| compound | symmetry | case | theory | remark | highest zone-center phonon frequency [cm-1] | lab value |
|---|---|---|---|---|---|---|
| MgHg₃S₂Se₂ | No. 160 | on the lattice of MgCd3S2Se2 | GGA-PBEsol | without LO-TO splitting | 314 | - |
| TiSnPt₂Se₈ | No. 10 | - | r2SCAN+rVV10 | without LO-TO splitting | 243 | - |
| MnPt₂ | No. 71 | - | r²SCAN | not the ground state; without LO-TO splitting | 211 | - |
| K₄InI₃Br₂ | No. 12 | +3% uniaxial strain along [010] | GGA-PBEsol | without LO-TO splitting | 126 | - |
| Ba2AgO3 | Immm | - | GGA-PBEsol | without LO-TO splitting | 489 | - |
| K₂TeBr₄I₂ | No. 87 | - | r²SCAN | without LO-TO splitting | 177 | - |
| BaCaRh2Ge2 | P4mm | - | PET-OMat-S (machine-learned potential) | without LO-TO splitting | 236 | - |
| Ca2LaTaO6 | R-3 | +1.6% biaxial strain in the (0001) plane | r²SCAN | without LO-TO splitting | 746 | - |
| 2H delafossite YCuO₂ | - | at 5 GPa | r²SCAN | without LO-TO splitting | 769 | - |
| AlB₃Sb₃As | No. 6 | - | r²SCAN | without LO-TO splitting | 594 | - |
| MgTiO3 | C2/m | - | r²SCAN | without LO-TO splitting | 852 | MgTiO3 (R-3): highest zone-centre phonon 714 cm⁻¹ (powder, 293 K, Raman spectroscopy) |
| SrMoF₆ | No. 87 | +1% uniaxial strain along [110] | r²SCAN | doubtful: the run may have ended in a false, metastable or unconverged electronic or spin state; without LO-TO splitting | 635 | - |
| Li₃CeBi₂ | No. 164 | -0.75% biaxial strain in the (10-10) plane | GGA-PBEsol | without LO-TO splitting | 373 | - |
| PtNiSi | No. 129 | - | GGA-PBEsol | without LO-TO splitting | 455 | - |
| Ca₂Pt₅AuAl₄ | No. 65 | - | GGA-PBEsol | without LO-TO splitting | 425 | - |
| Be2CdZn2S5 | R3m | +2% biaxial strain in the (11-20) plane | MACE-MPA-0 (machine-learned potential) | without LO-TO splitting | 556 | - |
| MgCdZn₂Se₄ | No. 111 | - | GGA-PBEsol | without LO-TO splitting | 296 | - |
| NbReSeTe₃ | No. 156 | - | rVV10 | without LO-TO splitting | 258 | - |
| Y₂Co₄AlGa₃ | No. 38 | - | r²SCAN | without LO-TO splitting | 380 | - |
| Na₂ZnSiSe₄ | No. 121 | - | N12 | without LO-TO splitting | 417 | - |
| SbSO | No. 139 | -2% uniaxial strain along [110] | AM05 | without LO-TO splitting | 503 | - |
| Ag₂BC₂ | No. 139 | - | GGA-PBEsol | without LO-TO splitting | 1463 | - |
| C₂F₄ | No. 14 | at 3 GPa | r2SCAN+D3(BJ) | without LO-TO splitting | 1929 | - |
| Sr2MgP2 | Cmc21 | - | PET-MAD-S 1.6 (machine-learned potential) | without LO-TO splitting | 326 | - |
| Tl₃In₂Cl₂Br₃ | No. 8 | +1.2% biaxial strain in the (001) plane | GGA-PBEsol | without LO-TO splitting | 125 | - |
| Be₂ZnHgS₄ | No. 111 | - | HSE | without LO-TO splitting | 547 | - |
| CdSnSTe | Pmm2 | on the lattice of CdHgSTe | GGA-PBEsol | without LO-TO splitting | 286 | - |
| B35 FeGe | - | -1.2% uniaxial strain along [1-100] | HSE | without LO-TO splitting | 315 | unstrained FeGe (cubic B20, P213): highest zone-centre phonon 290 cm⁻¹ (single crystal, far-infrared reflectivity) |
| Hf₂SiO | No. 194 | - | PET-OMat-S (machine-learned potential) | without LO-TO splitting | 415 | - |
| CaWO₄ | No. 13 | -0.8% biaxial strain in the (100) plane | GGA-PBEsol | without LO-TO splitting | 892 | unstrained CaWO4 (scheelite, I41/a): highest zone-centre phonon 912 cm⁻¹ (quoted from earlier observation) |
| In₃As₂S | No. 164 | - | HSE | without LO-TO splitting | 186 | - |
| Ge₂As₂Te₅ | No. 164 | -0.75% uniaxial strain along [11-20] | rVV10 | without LO-TO splitting | 177 | - |